Calculated properties

crystal, expt., functional, calculated band gap [eV]
proustite (Ag3AsS3), "optical gap 2.01 eV (with the transitions taken as indirect, at an unstated temperature, from a Tauc plot)", DD-r2SCANH with spin-orbit coupling, 1.92